Simulation summary

1. Cs2KIrH6 in #225: r²SCAN unit cell dimension a 8.841 Å, crystal density 4.837 g/cm^3, average nearest-neighbor distance 2.088 Å
2. ordered Si0.5Ge0.5 in #166: r²SCAN unit cell dimension a 3.927 Å, lattice parameter c 38.48 Å, crystal density 3.905 g/cm^3, average nearest-neighbor distance 2.394 Å
3. Mg2CdZnO4 in #115, uniaxially strained by -1% along [001]: r²SCAN unit cell dimension a 3.321 Å, lattice parameter c 9.279 Å, crystal density 4.711 g/cm^3, average nearest-neighbor distance 2.001 Å, distance from oxygen to the closest atom in its first coordination shell 1.973 Å, distance from O to its farthest first-shell neighbor 2.186 Å
4. Mg2SiTe4 in #121: r²SCAN unit cell dimension a 6.636 Å, lattice parameter c 11.04 Å, crystal density 4.010 g/cm^3, average nearest-neighbor distance 2.602 Å
5. D019 MoIr3: r²SCAN unit cell dimension a 5.503 Å, lattice parameter c 4.387 Å, crystal density 19.42 g/cm^3, average nearest-neighbor distance 2.707 Å; vs lab value: a = 5.487, c = 4.385 Å (polycrystal, X-ray powder diffraction)
6. ordered Sn0.2Si0.4Ge0.4 in #8, under 1.5 GPa: r²SCAN unit cell dimension a 13.40 Å, b-axis lattice constant 4.034 Å, lattice parameter c 9.888 Å, crystal density 4.561 g/cm^3, average nearest-neighbor distance 2.423 Å, distance from silicon to the closest atom in its first coordination shell 2.370 Å
7. ordered PtS0.75Se1.25 in #156, +3% isotropic strain within the (0001) plane: r²SCAN+D3(BJ) unit cell dimension a 3.771 Å, lattice parameter c 19.41 Å, crystal density 8.831 g/cm^3, average nearest-neighbor distance 2.486 Å, distance from sulfur to the closest atom in its first coordination shell 2.455 Å, distance from S to its farthest first-shell neighbor 2.457 Å
8. AgZnIn2 in Amm2: r²SCAN unit cell dimension a 4.345 Å, b-axis lattice constant 3.759 Å, lattice parameter c 10.20 Å, crystal density 8.028 g/cm^3, average nearest-neighbor distance 2.735 Å
9. palladium, uniaxially strained by -1.6% along [111]: r²SCAN unit cell dimension a 3.903 Å, crystal density 11.89 g/cm^3, average nearest-neighbor distance 2.740 Å, distance from palladium to the closest atom in its first coordination shell 2.740 Å, distance from Pd to its farthest first-shell neighbor 2.780 Å, mean ε_trans 0.584 %; vs lab value: unstrained Pd (Fm-3m): a = 3.891 Å, density 12.03 g/cm³ (293 K)
10. magnesium sesquicarbide in #12, +1.5% isotropic strain within the (100) plane: HSE06 unit cell dimension a 4.720 Å, b-axis lattice constant 4.736 Å, lattice parameter c 5.082 Å, crystal density 2.560 g/cm^3, average nearest-neighbor distance 1.686 Å, distance from carbon to the closest atom in its first coordination shell 1.320 Å; vs lab value: Mg2C3 (C2/m): a = 4.831, b = 4.7 Å (synchrotron powder X-ray diffraction, on the paper's own axes); unstrained Mg2C3 (β, monoclinic, C2/m): density 2.58 g/cm³
11. TaPt2 in #63: PBEsol unit cell dimension a 8.390 Å, b-axis lattice constant 4.799 Å, lattice parameter c 4.724 Å, crystal density 19.94 g/cm^3, average nearest-neighbor distance 2.707 Å, distance from platinum to the closest atom in its first coordination shell 2.707 Å; vs lab value: a = 8.403, b = 4.785, c = 4.744 Å (diffraction, on the paper's own axes)
12. YScZn6 in #123: r²SCAN unit cell dimension a 4.529 Å, lattice parameter c 6.502 Å, crystal density 6.552 g/cm^3, average nearest-neighbor distance 2.760 Å
13. MgZr3 in Cmcm: PBEsol unit cell dimension a 6.493 Å, b-axis lattice constant 10.80 Å, lattice parameter c 5.034 Å, crystal density 5.604 g/cm^3, average nearest-neighbor distance 3.088 Å
14. AgCo2Al3 in #123: r²SCAN unit cell dimension a 2.809 Å, lattice parameter c 9.819 Å, crystal density 6.573 g/cm^3, average nearest-neighbor distance 2.499 Å
15. 3R-tungsten disulfide in #160: HSE06+D3 unit cell dimension a 3.144 Å, lattice parameter c 18.92 Å, crystal density 7.623 g/cm^3, average nearest-neighbor distance 2.391 Å, distance from sulfur to the closest atom in its first coordination shell 2.391 Å, distance from S to its farthest first-shell neighbor 2.391 Å; vs lab value: a = 3.158, c = 18.49 Å (diffraction), density 7.73 g/cm³ (3R)
16. V3Cu in #65: r²SCAN unit cell dimension a 3.086 Å, b-axis lattice constant 3.908 Å, lattice parameter c 8.499 Å, crystal density 7.011 g/cm^3, average nearest-neighbor distance 2.490 Å